Calculated properties

Formula & Symmetry & experiment & Functional & Remark & Atomic volume [Å^3/atom] \\
\hline
Ge3Sn5 & Cm & - & DFT (PBEsol) & - & 30.1 \\
FeNiZnSn & P4mm & - & MACE-MPA-0 (machine-learned potential) & doubtful: it relaxed to a cell whose proportions differ from the given one's by over 8% & 14.3 \\
ScVC2 & R-3m & - & PET-MAD-S 1.6 (machine-learned potential) & - & 10.5 \\
monoclinic Ga$_{3}$AlN$_{4}$ & Pm & - & SevenNet-l3i5+D3(BJ) (machine-learned potential) & - & 11.2 \\
orthorhombic HfZr$_{2}$TiNbN$_{5}$ & Imm2 & - & DFT (PBEsol) & - & 11.0 \\
monoclinic WO$_{3}$ & P2$_{1}$/c & WO3 (P4/nmm): volume 13.83 Å³/atom (diffraction) & PET-OMat-S (machine-learned potential) & doubtful & 14.3 \\
L10 FePt & - & volume 13.80 Å³/atom (diffraction) & MACE-MPA-0 (machine-learned potential) & - & 14.1 \\
B2 WMo & Pm-3m & - & DFT (PBEsol) & - & 15.5 \\
monoclinic AlB$_{2}$N$_{3}$ & Cm & - & PET-MAD-S 1.6 (machine-learned potential) & - & 8.6 \\
trigonal TiZr$_{2}$N$_{3}$ & P-3m1 & - & DFT (PBE) & - & 11.3 \\
CuInTe2 & I-42d & volume 29.33 Å³/atom (diffraction) & PET-OMat-S (machine-learned potential) & - & 31.2 \\
orthorhombic Ge$_{2}$SSe & Pmc2$_{1}$ & - & rVV10 & - & 23.6 \\
orthorhombic MnFePdNi$_{2}$Pt$_{3}$ & Amm2 & - & DFT (PBE) & - & 13.8 \\
trigonal Ga$_{2}$PSb & P3m1 & - & PET-OMAD-S (machine-learned potential) & - & 24.1 \\
cubic InN & F-43m & InN (P63mc): volume 15.39 Å³/atom (diffraction) & AM05 & - & 15.9 \\
SnCuO2 & P4mm & - & PBE+D3(BJ) & - & 15.3 \\
monoclinic Ni$_{3}$Sn$_{2}$Bi$_{2}$ & C2/m & - & PET-OMat-S (machine-learned potential) & - & 19.8 \\
monoclinic Pb$_{4}$MoWO$_{10}$ & Cm & - & DFT (PBE) & - & 18.7 \\
tetragonal YCo$_{2}$Ge$_{2}$ & I4/mmm & - & MACE-MPA-0 (machine-learned potential) & - & 16.0 \\
Al3BN4 & P-43m & - & PW91 & - & 9.4 \\
cubic ScN & - & volume 10.94 Å³/atom (diffraction) & r2SCAN meta-GGA & - & 11.5 \\
Na2TaNbO6 & C2 & - & MACE-MPA-0 (machine-learned potential) & - & 14.1 \\
Al2Cl3F3 & Fmmm & - & DFT (PBEsol) & - & 17.3 \\
rhombohedral FePd & R-3m & - & MEAM (force field) & - & 13.7 \\